Computed values

According to HSE06, Ga₅P₄Sb (Imm2, No. 44) (+0.5% biaxial strain in the (100) plane) has a computed direct band gap of 1.403 eV, an elastic strain energy of 0.603 meV/atom and an avg. in-plane stress (+ = tension) of 0.875 GPa. At the rSCAN level, CaBe2PAs (I4mm) shows a computed direct band gap of 1.035 eV. At the HSEsol level, 4H-SnS2 (P63mc) (-3.6% uniaxial strain along [11-20], other dimensions held) shows a computed direct band gap of 2.272 eV. As measured, unstrained SnS2 (CdI2 type, P-3m1) has a smallest direct gap of 2.88 eV (single crystal, forbidden direct transitions, optical absorption). According to r²SCAN, β-GaSe (P6₃/mmc, No. 194) (+2% biaxial strain in the (10-10) plane) has a computed direct band gap of 1.496 eV. In the lab, unstrained GaSe (P63/mmc) shows a smallest direct gap of 1.97 eV (powder, diffuse reflectance).